How well do first-principles methods describe KC4H4O5N2SF·H2O (P-1)?

Volume: lab: 10.62 Å³/atom (diffraction) | calculated: HSE06+D3 10.42 Å³/atom; r²SCAN+rVV10 10.06 Å³/atom